With r2SCAN, we obtain for Ti3GaC2 (P63/mmc) a heat of formation of -0.93 eV atom⁻¹. Calculations on CaC2-type barium peroxide with r2SCAN yield a heat of formation of -2.09 eV atom⁻¹. Experiment gives it a formation enthalpy of -634.3 kJ/mol (single crystal, 298 K). Calculations on CsMo3Se3 (P63/m) with r2SCAN yield a heat of formation of -0.87 eV atom⁻¹. With r2SCAN, we obtain for Li3Sc(BO3)2 (P2_1/c) a heat of formation of -2.79 eV atom⁻¹. With r2SCAN+U, we obtain for lithium nickel phosphate (LiNiPO4) (Pnma) a heat of formation of -2.26 eV atom⁻¹. Calculations on ordered HgTe0.2S0.8 (P3m1) with r2SCAN+rVV10 yield a heat of formation of -0.16 eV atom⁻¹. With r2SCAN, we obtain for monoclinic strontium aluminate a heat of formation of -3.32 eV atom⁻¹. Experiment gives it a formation enthalpy of -2338.9 kJ/mol (α, 298 K). With r2SCAN, we obtain for ErPdGa2 (Cmcm) a heat of formation of -0.86 eV atom⁻¹. With r2SCAN, we obtain for V5GaC2 (Amm2) a heat of formation of -0.44 eV atom⁻¹. Calculations on Ti3GeN2 (P6_3/mmc) with PBEsol yield a heat of formation of -1.53 eV atom⁻¹. Calculations on Ni3In7 (Im-3m) with r2SCAN yield a heat of formation of -0.18 eV atom⁻¹. Experimentally, it has a formation enthalpy of -176.9 kJ/mol (298.15 K, experimental value quoted from Schmid). Calculations on CaAl2Si2-type BaMg2As2 (P-3m1) with HSE06 yield a heat of formation of -1.09 eV atom⁻¹. Calculations on MgVO3 (Cmcm) with r2SCAN yield a heat of formation of -2.83 eV atom⁻¹. Calculations on Tl2HgSiSe4 (I-42m) with r2SCAN yield a heat of formation of -0.48 eV atom⁻¹. With r2SCAN, we obtain for Ca2CrNbO6 (P2_1/c) a heat of formation of -3.08 eV atom⁻¹. With HSE06, we obtain for Sb2(SO3)2(SO4) (C2/c) a heat of formation of -1.21 eV atom⁻¹.